Simulation summary

## Sn in No. 63, (001)-plane biaxial strain: -1.5%
DFT (PBEsol) results
volume per atom: 37.0 A^3/atom
experiment: unstrained Sn (I41/amd): volume = 27.05 Å³/atom (diffraction)

## W-Mo compound W5Mo4 in No. 139, +4.5% [110] uniaxial strain
EAM (force field) results
energy relative to the unstrained structure: 35.18 meV/atom
axial stress under uniaxial loading (tensile positive): 15.88 GPa